Calculated properties

[G0W0 from r2SCAN] CaZnO2 [Pnma]: G0W0 onset of fast impact ionisation for electrons = 10.54 eV, calculated G₀W₀ QP energy gap taken as input to the ionization rates = 4.30 eV, G0W0 onset energy for rapid impact ionization by hot holes = 16.9 eV, G_0W_0 lifetime τe at E − E_CBM = 15 eV = 1.42 fs
[G0W0 from r2SCAN] zinc blende Ge₀.₅Si₀.₅ [F-43m, No. 216]: G0W0 onset of fast impact ionisation for electrons = 5.07 eV, calculated G₀W₀ QP energy gap taken as input to the ionization rates = 1.25 eV, G0W0 onset energy for rapid impact ionization by hot holes = 5.0 eV, G_0W_0 lifetime τe at E − E_CBM = 15 eV = 0.49 fs; vs lab value: Ge0.5Si0.5 (alloy, amorphous): optical gap = 1.43 eV (film, hydrogenated a-Si,Ge:H, about 50 at.% Ge, magnetron sputtered, Tauc plot)
[G0W0 from r2SCAN] phosphorus [P-3m1, No. 164]: G0W0 onset of fast impact ionisation for electrons = 5.22 eV, calculated G₀W₀ QP energy gap taken as input to the ionization rates = 1.08 eV, G0W0 onset energy for rapid impact ionization by hot holes = 4.8 eV, G_0W_0 lifetime τe at E − E_CBM = 15 eV = 0.48 fs; vs lab value: P (orthorhombic black phosphorus (A17), Cmce): band gap = 0.35 eV